HSE06 predicts that ordered MgAs0.5P3.5 (P1, triclinic) (-1% axial strain in the [001] direction) has a lattice constant a of 5.141 Å, a lattice parameter b of 5.207 Å, a lattice parameter c of 7.512 Å, a density of 2.842 g/cm^3, a mean distance to the closest neighbouring atom of 2.271 Å and a shortest Mg–neighbor distance in the first coordination shell of 2.590 Å.
r2SCAN gives Sc8Fe3RuPd4 (I4/mmm) (-0.5% uniaxial strain along [001]) a lattice constant a of 6.437 Å, a lattice parameter c of 12.73 Å, a density of 6.633 g/cm^3, a mean distance to the closest neighbouring atom of 2.739 Å, a shortest Pd–neighbor distance in the first coordination shell of 2.825 Å and a longest center-to-vertex distance in the Pd coordination polyhedron of 3.219 Å.
r2SCAN predicts that GaAlIn2Sc8 (Imm2, orthorhombic) (+3% (100) biaxial strain) has a lattice constant a of 4.832 Å, a lattice parameter b of 12.82 Å, a lattice parameter c of 8.816 Å, a density of 4.170 g/cm^3, a mean distance to the closest neighbouring atom of 2.941 Å and a shortest Al–neighbor distance in the first coordination shell of 2.883 Å.
PBEsol gives Gd4BiSbO4 (P4/mmm) a lattice constant a of 3.855 Å, a lattice parameter c of 13.40 Å, a density of 8.537 g/cm^3 and a mean distance to the closest neighbouring atom of 2.490 Å.
HSE06+D3 gives C6H8O4 (P1, triclinic) (+2.4% (010) biaxial strain) a lattice constant a of 4.543 Å, a lattice parameter b of 4.498 Å, a lattice parameter c of 8.312 Å, a density of 1.492 g/cm^3, a mean distance to the closest neighbouring atom of 1.093 Å and a shortest O–neighbor distance in the first coordination shell of 0.974 Å. In the lab, C6H8O4 (P1) shows a = 4.558, b = 4.747, c = 8.15 Å (293 K, X-ray diffraction, on the paper's own axes).
PBE+U predicts that Mn2CsF5 (Imma, orthorhombic) has a lattice constant a of 6.724 Å, a lattice parameter b of 7.890 Å and a lattice parameter c of 11.24 Å.
HSE06 predicts that HgZnMg2SSe3 (Pm, monoclinic) (at p = 1 GPa) has a lattice constant a of 6.720 Å, a lattice parameter b of 4.125 Å, a lattice parameter c of 7.176 Å, a density of 4.872 g/cm^3, a mean distance to the closest neighbouring atom of 2.463 Å and a shortest S–neighbor distance in the first coordination shell of 2.435 Å.
r2SCAN gives Ni2PdPtFe2 (P4/mmm, tetragonal) a lattice constant a of 2.663 Å, a lattice parameter c of 10.78 Å, a density of 11.53 g/cm^3 and a mean distance to the closest neighbouring atom of 2.547 Å.
r2SCAN predicts that ordered ZnGa0.5Al0.5 (C2/m, monoclinic) (-2.4% (001) biaxial strain) has a lattice constant a of 8.883 Å, a lattice parameter b of 2.747 Å, a lattice parameter c of 5.025 Å, a density of 6.295 g/cm^3, a mean distance to the closest neighbouring atom of 2.685 Å and a shortest Al–neighbor distance in the first coordination shell of 2.677 Å.
r2SCAN+rVV10 gives ordered In0.5Al0.5S (I4/mcm, tetragonal) a lattice constant a of 7.841 Å, a lattice parameter c of 5.812 Å, a density of 3.827 g/cm^3, a mean distance to the closest neighbouring atom of 2.416 Å and a shortest interatomic distance involving In of 2.906 Å.
HSE06 predicts that NbBiCa2O6 (C2/m, monoclinic) (-1% axial strain in the [010] direction) has a lattice constant a of 9.889 Å, a lattice parameter b of 5.791 Å, a lattice parameter c of 5.774 Å, a density of 5.753 g/cm^3, a mean distance to the closest neighbouring atom of 2.086 Å and a shortest Ca–neighbor distance in the first coordination shell of 2.337 Å.
HSE06+D3 gives tungsten disulphide (P-6m2, hexagonal) a lattice constant a of 3.143 Å, a lattice parameter c of 19.39 Å, a density of 7.444 g/cm^3, a mean distance to the closest neighbouring atom of 2.391 Å, a shortest W–neighbor distance in the first coordination shell of 2.391 Å and a longest center-to-vertex distance in the W coordination polyhedron of 2.391 Å. Experimentally, WS2 (tungstenite, hexagonal, P63/mmc) has a density of 7.5 g/cm³ (283 K).